Simulation summary

Task: estimate the r2SCAN meta-GGA result for Zr26N27 (Fm-3m).
Answer: volume 12.2 Å³ per atom

Task: estimate the r2SCAN meta-GGA result for tetragonal rutile SnO2.
Answer: volume 12.1 Å³ per atom
When it is measured, the volume is 11.92 Å³/atom (diffraction).

Task: estimate the r2SCAN meta-GGA result for Tl2Ba3O4 (R-3m).
Answer: volume 22.5 Å³ per atom

Task: estimate the HSE06 hybrid DFT result for monoclinic BiTa3O9 (P2_1/m).
Answer: volume 13.0 Å³ per atom

Task: estimate the r²SCAN+rVV10 result for trigonal NaTh2Ga2Ge2N2 (P-3m1).
Answer: volume 20.9 Å³ per atom

Q: What does r2SCAN meta-GGA give for monoclinic Ag2Hg2SiSe3S2 (P2_1)?
A: The volume is 25.0 Å³ per atom.

Task: estimate the SCAN result for orthorhombic LaDyAl2O6 (Pmn2_1).
Answer: volume 10.5 Å³ per atom

Task: estimate the r2SCAN meta-GGA result for orthorhombic Fe3Al3Si2 (Pnna).
Answer: volume 12.5 Å³ per atom

Task: estimate the r²SCAN+rVV10 result for coesite (SiO2).
Answer: volume 11.3 Å³ per atom
Experimentally, it has a volume of 11.45 Å³/atom (diffraction).

Task: estimate the r2SCAN meta-GGA result for cubic Sc6HfSe8 (P4_332).
Answer: volume 21.2 Å³ per atom

Task: estimate the r²SCAN+rVV10 result for tetragonal Cu3PtAl4Te8 (P-4).
Answer: volume 27.2 Å³ per atom

Q: What does r2SCAN meta-GGA give for cubic Mg3Al (Pm-3m)?
A: The volume is 20.6 Å³ per atom.

Q: What does r2SCAN meta-GGA give for orthorhombic NbAl (Cmmm)?
A: The volume is 16.7 Å³ per atom.

Task: estimate the r2SCAN meta-GGA result for rhombohedral LuMo(PO4)3 (R3c).
Answer: volume 14.9 Å³ per atom

Task: estimate the r2SCAN meta-GGA result for tetragonal Ra2FeCu3As4 (P4_2/mcm).
Answer: volume 22.2 Å³ per atom

Q: What does DFT (PBEsol) give for AcNiGe (P4/nmm)?
A: The volume is 21.8 Å³ per atom.

Q: What does r2SCAN meta-GGA give for Ti3Mo2SiC4 (P63/mmc)?
A: The volume is 11.1 Å³ per atom.

Task: estimate the r2SCAN meta-GGA result for ZnCN2 (P42/mmc).
Answer: volume 12.9 Å³ per atom
In experiments on ZnCN2 (I-42d), the volume is 13.16 Å³/atom (293 K, diffraction).

Q: What does r2SCAN meta-GGA give for monoclinic EuSbO4 (P2_1/c)?
A: The volume is 12.9 Å³ per atom.

Task: estimate the r²SCAN+rVV10 result for orthorhombic KBi2 (Cmcm).
Answer: volume 37.6 Å³ per atom

Q: What does r2SCAN meta-GGA give for Nb3Bi2N (I4/mmm)?
A: The volume is 20.9 Å³ per atom.

Q: What does r2SCAN meta-GGA give for triclinic La2N3H3 (P-1)?
A: The volume is 14.5 Å³ per atom.

Task: estimate the r2SCAN meta-GGA result for trigonal AlSn3I5Cl4 (P-3).
Answer: volume 39.1 Å³ per atom

Q: What does r2SCAN meta-GGA give for triclinic SrLa22ThOTe47 (P1)?
A: The volume is 32.7 Å³ per atom.

Q: What does r²SCAN+rVV10 give for rhombohedral Bi2Cd3OF10 (R-3m)?
A: The volume is 13.7 Å³ per atom.

Task: estimate the r2SCAN meta-GGA result for MnNb35N18 (P1).
Answer: volume 13.4 Å³ per atom

Task: estimate the HSEsol result for rhombohedral Sn2W3O8 (R3m).
Answer: volume 15.6 Å³ per atom

Q: What does r²SCAN+rVV10 give for LaSb3S6 (P21/m)?
A: The volume is 25.6 Å³ per atom.

Task: estimate the DFT (PBEsol) result for monoclinic La2TiTa3N8 (Cm).
Answer: volume 12.1 Å³ per atom

Task: estimate the r2SCAN meta-GGA result for AlOF (Pmn21).
Answer: volume 9.3 Å³ per atom

Q: What does r2SCAN meta-GGA give for rhombohedral Zr9SiAs8 (R-3)?
A: The volume is 20.3 Å³ per atom.

Q: What does r2SCAN meta-GGA give for chalcopyrite BeSiN2?
A: The volume is 8.3 Å³ per atom.
Experimentally, BeSiN2 (Pna21) has a volume of 8.36 Å³/atom (diffraction).